First-principles data

r2SCAN+rVV10 gives B2 CoFe (space group Pm-3m) (+2.4% biaxial strain in the (110) plane, other dimensions held) a net moment of 2.4 μB/atom. In experiments on unstrained CoFe (Pm-3m), the saturation moment per atom is 2.42 μB (ordered alloy).
DFT-LDA gives Sr2Ru4Ge2AsP (space group Amm2) a volume of 18 Å³/atom.
r2SCAN meta-GGA gives Mg7ZnSi4 (space group P-43m, no. 215) an energy of formation of -0.1 eV/atom.
rSCAN gives SrSe (space group R3m, no. 160) a volume of 31 Å³/atom. When SrSe (Fm-3m) is measured, the volume is 30.23 Å³/atom (diffraction).
r2SCAN+rVV10 gives RbHO (space group Cmc21) a volume of 15 Å³/atom.
PET-OMAD-S (machine-learned potential) predicts that LaGaSe2 (space group P21, no. 4) has a volume of 24 Å³/atom.
r2SCAN meta-GGA predicts that Mg2OS (space group Pmmn) has a volume of 14 Å³/atom.
r2SCAN+SOC predicts that K4AuICl2 (space group P2/m, no. 10) has a mean electron mass of 0.62 m_e.
DFT (PBEsol) predicts that CdZn2S3 (space group I-4m2, no. 119) has a volume of 21 Å³/atom.
DFT (PBEsol) predicts that Mg2SnSiN4 (space group I-42m) (at 10 GPa) has a lowest optical phonon at the zone centre (negative if imaginary) of 197.8 cm⁻¹, a mean lattice thermal conductivity at 300 K of 53.16 W/(m K), a lattice thermal conductivity across the c axis at 300 K of 57.51 W/(m K), a lattice thermal conductivity along the c axis at 300 K of 44.45 W/(m K) and a mean lattice thermal conductivity at 300 K with a single isotope of each element of 59.44 W/(m K).
r2SCAN meta-GGA predicts that Cs2TlCl3 (space group Immm, no. 71) (-1.5% biaxial strain in the (001) plane) has an energy relative to the unstrained cell of 1.447 meV/atom and a mean in-plane stress, positive in tension of -0.400 GPa.
HSE06 hybrid DFT predicts that Ni3Si (space group Fm-3m, no. 225) has a volume of 10 Å³/atom.